{"formula": "ScTi10As12", "sg": "#156", "case": "(0001)-oriented surface", "xc": "DFT (r2SCAN)", "surface energy [J/m2]": 0.47}
{"formula": "YAl2Si2", "sg": "#164", "experiment": "volume = 20.06 Å³/atom (diffraction)", "xc": "DFT (r2SCAN)", "volume [Å³/atom]": 20.0}
{"formula": "−1%-strained Cu3Ga/Ir/Ru(0001) at 300 °C and 10000 Pa", "xc": "RPBE", "remark": "counted from water less hydrogen", "energy of adsorbed O [eV]": 0.92}
{"formula": "Al4B6O15", "sg": "R3", "xc": "NEVPT2", "energy of Cr³⁺'s ⁴T2 band [eV]": 2.31, "energy of Cr³⁺'s ⁴T1(F) band [eV]": 3.35}
{"formula": "LaTbNi2Si4", "sg": "#38", "case": "(011)-oriented surface", "xc": "RPBE", "adsorption energy of H by RPBE [eV]": -0.27}
{"formula": "La2MgNi2", "sg": "P4/mbm", "xc": "DFT (r2SCAN)", "formation energy [eV/atom]": -0.25}
{"formula": "NV⁻ in diamond (ε = (−1, −1, 0)%, [¹³C] = 2.4%)", "xc": "r2SCAN with broken-symmetry determinants", "zero-spin state above the triplet [eV]": 0.30}
{"formula": "CaBeO2", "sg": "#152", "case": "compare: mixture", "xc": "RPBE against the same mixture", "energy in RPBE above the mixture of its competing phases [meV per atom]": 27}
{"formula": "NaAlGe2O6", "sg": "P21", "xc": "DFT (r2SCAN)", "magnetic moment [μB/atom]": 0.00}
{"formula": "TaN", "sg": "P-62m", "case": "(11-20) surface", "xc": "r2SCAN+rVV10", "surface energy [J/m2]": 3.25}
{"formula": "TiNi6Si", "sg": "#123", "xc": "DFT (r2SCAN)", "calculated band gap [eV]": 0.00}
{"formula": "SrMg2Pd", "sg": "#63", "xc": "r2SCAN+rVV10", "formation energy [eV/atom]": -0.43}
{"formula": "CuGaCl4", "sg": "P-43n", "xc": "DFT (r2SCAN)", "calculated least direct gap [eV]": 2.61}
{"formula": "NpGe2Si", "sg": "#123", "case": "(111)-oriented surface", "xc": "RPBE", "adsorption energy of H by RPBE [eV]": -0.04, "adsorption energy of CO by RPBE [eV]": -0.67, "adsorption energy of H less that of CO by RPBE [eV]": 0.63}
{"formula": "Na2BaAgH5", "sg": "#140", "xc": "DFT (r2SCAN)", "energy above competing phases [meV/atom]": 2}
{"formula": "PdGa5", "sg": "I4/mcm", "case": "(110) surface", "xc": "RPBE", "adsorption energy of C by RPBE [eV]": 3.72, "adsorption energy of CH3 by RPBE [eV]": 0.69, "adsorption energy of C less that of CH3 by RPBE [eV]": 3.03}
{"formula": "(HF)(H2S)(HOCl) system", "xc": "counterpoise-corrected MP2/CBS with CCSD(T) correction for pairs", "share of the interaction beyond pairs [%]": 17.0}
{"formula": "Cs3ScBr6", "sg": "#15", "xc": "r2SCAN+rVV10", "formation energy [eV/atom]": -2.07}
{"formula": "WSb2O6", "sg": "#14", "xc": "DFT (r2SCAN)", "formation energy [eV/atom]": -1.82}
{"formula": "CaYNi4", "sg": "#216", "xc": "DFT (PBE)", "formation energy [eV/atom]": -0.31}
{"formula": "PrFeSi3", "sg": "#107", "case": "(110)-oriented surface", "xc": "DFT (r2SCAN)", "work function [eV]": 4.07}
{"formula": "BaCu2O2", "sg": "I41/amd", "experiment": "volume = 16.48 Å³/atom (diffraction)", "xc": "r2SCAN+rVV10", "volume [Å³/atom]": 16.2}
{"formula": "ThTeO4", "sg": "#60", "xc": "r2SCAN+D4", "volume [Å³/atom]": 13.8}
{"formula": "Zn-doped GaAs (10^19.15 cm⁻³) grown at 950 °C with an anion share of 0.5", "xc": "HSE (33% exact exchange) defect energies in mass action", "log10 of the holes per cm³": 19.15, "log10 of the compensating charge per cm³": 14.5, "log10 of the solubility per cm³": 20.17, "supersaturation [eV]": -0.519}
{"formula": "CaCdN", "sg": "P4/nmm", "case": "no spin", "xc": "r2SCAN+rVV10", "density [g/cm³]": 5.33, "cohesive energy [eV/atom]": 3.35, "states at Fermi level [per eV per atom]": 0.415}
{"formula": "Ca in 700 nm of Ga14In22N36, doped to 1e17 cm⁻³", "xc": "VASP (PBE+U)", "level above the valence edge [eV]": 0.4379, "log10 of the SRH lifetime [s]": -8.84, "open-circuit voltage [V]": 0.890, "solar efficiency [%]": 7.52, "log10 of the dark current [A/cm²]": -15.2}
{"formula": "inverse perovskite Ba3PbO", "experiment": "volume = 32.54 Å³/atom (diffraction)", "xc": "DFT (r2SCAN)", "volume [Å³/atom]": 33.1}
{"formula": "MoSe2, doped with 10^20 cm⁻³ Nb, grown at 1100 °C with anion share 0.7", "xc": "VASP (PBEsol with hybrid band edges)", "remark": "in holes, at the solubility limit", "log10 of the doping limit per cm³": 20.77}
{"formula": "Ca2Ir", "sg": "#225", "xc": "DFT (PBE)", "formation energy [eV/atom]": -0.20}
{"formula": "Ti2Nb3Ge3", "sg": "#143", "xc": "DFT (r2SCAN)", "formation energy [eV/atom]": -0.59}
{"formula": "12 µm of 2H-GaN, doped to 5e15 cm⁻³", "xc": "VASP (PBE)", "breakdown voltage [V]": 1510, "log10 of the tunnelling current at breakdown [A/cm²]": -2.51, "holes' ionisation threshold [eV]": 3.05}
{"formula": "cubic zirconium oxysulfide", "case": "(201)-oriented surface", "xc": "DFT (r2SCAN)", "surface energy [J/m2]": 1.06}